Calculations on a free-standing 2D crystal of BiSbTe<sub>3</sub> (isotropic in-plane strain of +0.75%) with HSE06@PBE yield an ionization potential of 5.36 eV. Calculations on LaNi<sub>3</sub> (space group R-3m) ((0001) plane strained biaxially by -0.5%) with GGA-PBEsol yield an average volume per atom of 14.5 Å³ per atom. As measured, unstrained LaNi3 (R-3m) has a volume of 15.56 Å³/atom (diffraction). With GGA-PBEsol, we obtain for KLaIrO<sub>4</sub> (space group I4mm) ((110) plane strained biaxially by +1.5%) a lattice strain perpendicular to the (110) planes of -1.406 %. With GGA-PBE, we obtain for ZrMoCN (space group R3m) a theoretical density of 7.822 g/cm^3, a mean nearest-neighbour (NN) spacing of 2.212 angstrom, a lattice parameter a of 3.182 angstrom, a c-axis lattice parameter of 15.48 angstrom and a mean Zr-site bond distance (CN = 6) of 2.270 angstrom. With GGA-PBEsol, we obtain for LaPbAlTiO6 (space group F-43m) a harmonic average of the effective mass of holes over crystal directions of 0.890 m_0. With GGA-PBEsol, we obtain for Ni6AuCu2Sn3 (space group P-3m1) (+2% biaxial strain in the (0001) plane) a lattice strain perpendicular to the (0001) planes of -1.310 %. With GGA-PBEsol, we obtain for Ba2SrTi3O9 (space group Cmmm) (at 20 GPa) an average volume per atom of 11.3 Å³ per atom. With LDA, we obtain for MnSnCl6 (space group R3) a net spin moment of 0.62 μB per atom. Calculations on In2GaAlN4 (space group Cm) with GGA-PBE (remark: doubtful) yield a total (electronic + ionic) dielectric constant of 12.7. Calculations on LuNaSSe (space group I41md) with PET-MAD-S 1.6 (machine-learned potential) yield an average volume per atom of 22.4 Å³ per atom. Calculations on GeSi3O8 (space group Cmmm) (+2.4% biaxial strain in the (001) plane, other dimensions held) with GGA-PBEsol yield a mean nearest-neighbour (NN) spacing of 1.790 angstrom, a shortest O nearest-neighbour distance of 1.773 angstrom and a longest O–neighbour distance in the first coordination sphere of 1.956 angstrom. Calculations on ordered Sc<sub>0.5</sub>In<sub>0.5</sub>N (space group R-3m) with GGA-PBE (remark: without LO-TO splitting) yield a maximum zone-center phonon frequency (no LO-TO splitting) of 593 cm⁻¹. With GGA-PBEsol, we obtain for Ba2Ti2Se3Te3 (space group P-6m2) a formation energy of -1.30 eV atom⁻¹. With GFN1-xTB (tight binding), we obtain for ordered W<sub>0.25</sub>Mo<sub>0.75</sub>S<sub>2</sub> (space group Pmm2) (ε<sub>biax</sub> = +2.4% in the (010) plane, all other strains zero) (remark: doubtful: it relaxed to a cell whose proportions differ from the given one's by over 8%) an effective mass of electrons of 0.78 m_0. With r²SCAN, we obtain for MoO<sub>2</sub> (space group Fd-3m) an average volume per atom of 11.5 Å³ per atom. In the lab, MoO2 (P21/c) shows a volume of 10.83 Å³/atom (diffraction). With SevenNet-0 (machine-learned potential), we obtain for ordered Nb<sub>0.5</sub>Ta<sub>0.5</sub>Mo (space group Fm-3m) ((001) plane strained biaxially by -2%) an average volume per atom of 16.8 Å³ per atom. With GGA-PBE, we obtain for Y<sub>2</sub>HfZrO<sub>7</sub> (space group Cm) (keeping the Y<sub>2</sub>HfTiO<sub>7</sub> lattice) (remark: doubtful) a harmonic average of the effective mass of holes over crystal directions of 3.222 m_0. Calculations on Ti<sub>6</sub>VC<sub>2</sub>N<sub>5</sub> (space group R3m) ((0001) plane strained biaxially by +0.5%) with PET-OMat-S (machine-learned potential) yield a strain energy E<sub>s</sub> of 0.760 meV per atom and an average in-plane stress (tensile positive) of 2.515 GPa. With HSE06@PBE, we obtain for GeSi<sub>2</sub>O<sub>6</sub> (space group C222) ((001) plane strained biaxially by +2.4%) a computed minimum direct band gap of 6.565 eV. With GGA-PBE, we obtain for Ge<sub>6</sub>S<sub>5</sub>Se (space group P-3m1) an average volume per atom of 20.4 Å³ per atom. With GGA-PBEsol, we obtain for LaRu<sub>3</sub>Si<sub>2</sub> (space group P6/mmm) an average volume per atom of 16.3 Å³ per atom. Experimentally, LaRu3Si2 (P63/m) has a volume of 16.55 Å³/atom (diffraction). Calculations on In3Ga2P3As2 (space group Imm2) (+1.5% biaxial strain in the (010) plane) with SevenNet-0 (machine-learned potential) yield an average volume per atom of 25.7 Å³ per atom. With GGA-PBEsol, we obtain for Ti<sub>2</sub>GaC MAX phase (space group P6<sub>3</sub>/mmc) an average volume per atom of 13.4 Å³ per atom. Calculations on AuGaSSe (space group R3m) (keeping the AuInSSe lattice) with GGA-PBE yield a mean density of states in a window of roughly ±0.2 eV centred on E<sub>F</sub> of 0.540 states/eV per atom and a mean magnitude of the group velocity on the Fermi surface of 5.248 10⁵ m/s. Calculations on Pb<sub>2</sub>AsNbO<sub>6</sub> (space group Amm2) (keeping the Pb<sub>2</sub>SbNbO<sub>6</sub> lattice) with GGA-PBE (remark: doubtful) yield an effective mass of electrons of 1.25 m_0. Calculations on HgZn<sub>4</sub>S<sub>3</sub>Se<sub>2</sub> (space group Cm) with GGA-PBEsol yield a formation energy of -0.61 eV atom⁻¹. Calculations on TiNbAl6 (space group C2/m) (+2% biaxial strain in the (100) plane) with LDA yield an average volume per atom of 15.8 Å³ per atom. With GGA-PBEsol, we obtain for In<sub>2</sub>Al<sub>2</sub>PBi<sub>3</sub> (space group Pmm2) (remark: doubtful) a polycrystalline shear modulus in the Voigt-Reuss-Hill approximation of 20.87 GPa, a VRH Young's modulus of 54.22 GPa, a polycrystalline Poisson's ratio ν (Hill average) of 0.299, a polycrystalline P-wave velocity of 3.415 km s⁻¹, a polycrystalline transverse sound velocity of 1.830 km s⁻¹ and a θ<sub>D</sub> from the mean sound velocity of 192.9 K. Calculations on zinc-blende Si<sub>0.5</sub>Ge<sub>0.5</sub> (pressure: 3 GPa) with revTPSS (remark: without LO-TO splitting) yield a maximum zone-center phonon frequency (no LO-TO splitting) of 423 cm⁻¹. Experimentally, Si0.5Ge0.5 (diamond-type random alloy, Fd-3m) has a highest zone-centre phonon of 490 cm⁻¹ (film, 300 K, Raman scattering). Calculations on Cu<sub>3</sub>AsS<sub>4</sub> (space group P-43m) with GGA-PBEsol yield an average volume per atom of 17.0 Å³ per atom. Experiment gives Cu3AsS4 (Pmn21) a volume of 18.46 Å³/atom (diffraction). With GGA-PBEsol, we obtain for La2RhIn8 (space group P4/mmm) a formation energy of -0.52 eV atom⁻¹. Calculations on MgCdCu<sub>2</sub>O<sub>4</sub> (space group P3m1) with SevenNet-0 (machine-learned potential) yield a bulk modulus B<sub>0</sub> of 116 GPa.